YZn4Ag [F-43m], keeping the YPd4Ag lattice
functional: DFT-r2SCAN
electronic density of states near the Fermi level (within about 0.2 eV): 0.491 states/eV per atom
direction-averaged ω_p: 5.433 eV
(ρλ)_avg over directions: 11.43 10⁻¹⁶ Ω m²

Ta2Au2In [I4/mmm]
functional: BEEF-vdW
mean atomic volume: 19.6 Å³ per atom

TlCuHfSe3 [Cmcm]
functional: HSE03
calculated electronic band gap: 0.97 eV

HfRh2Cu [P4/mmm]
functional: DFT-HSE06
remark: without LO-TO splitting
highest Γ-point phonon frequency: 217 cm^-1

MgPb2SnTe4 [P2/m]
functional: DFT-PBEsol
formation enthalpy: -0.45 eV atom⁻¹

TaZr2Si3C6 [P3m1]
functional: PBEsol+SOC
remark: doubtful: the average over energy may be far from the value at the Fermi level itself, and can even change the other way
electronic density of states near the Fermi level (within about 0.4 eV): 0.240 states/eV per atom

Li3CuCl4 [R3m]
functional: DFT-PBEsol
lowest optical phonon frequency at Γ (imaginary shown as negative): 33.69 cm^-1
mean electronic dielectric constant ε_∞: 3.056
isotropically averaged refractive index n(λ → ∞): 1.748

MgLi2SnTe4 [I-4], at 2 GPa
functional: DD-r2SCANH
calculated lowest direct bandgap: 2.674 eV

LiTiPtAl [F-43m]
functional: DFT-PBEsol
Poisson's ratio (Voigt–Reuss–Hill average): 0.247
aggregate compressional wave velocity V_P: 5.700 km s⁻¹
speed of sound (shear waves, polycrystal): 3.304 km s⁻¹
Debye temperature derived from elastic moduli: 452.4 K

CaTiO3 [Imma]
functional: rigid-ion Morse (force field)
mean atomic volume: 11.3 Å³ per atom
observed: CaTiO3 (Pnma): volume = 11.18 Å³/atom (diffraction)

YPtAs [P6_3mc]
functional: DFT-HSE06
mean atomic volume: 20.0 Å³ per atom

ferroelectric orthorhombic zirconia, +1.2% shear deformation between [001] and [010]
functional: DFT-PBEsol
lowest optical phonon frequency at Γ (imaginary shown as negative): 123.7 cm^-1
mean electronic dielectric constant ε_∞: 5.523
isotropically averaged refractive index n(λ → ∞): 2.350
observed: unstrained ZrO2 (phase not stated): electronic permittivity = 4.8 (refractive index squared), refractive index = 2.2 (mean index)

ordered Hf1.5Ti0.5Rh [P4mm], -2.25% biaxial strain parallel to (001)
functional: LDA+SOC
electronic density of states near the Fermi level (within about 0.2 eV): 0.666 states/eV per atom

KLiCdTe2 [I-4m2]
functional: WC
calculated lowest direct bandgap: 1.303 eV

LiAu5Al [P4/mmm]
functional: OFR2
formation enthalpy: -0.33 eV atom⁻¹

α-Bi2SeO5, +0.8% biaxial strain parallel to (100)
functional: rVV10
remark: without LO-TO splitting
highest Γ-point phonon frequency: 743 cm^-1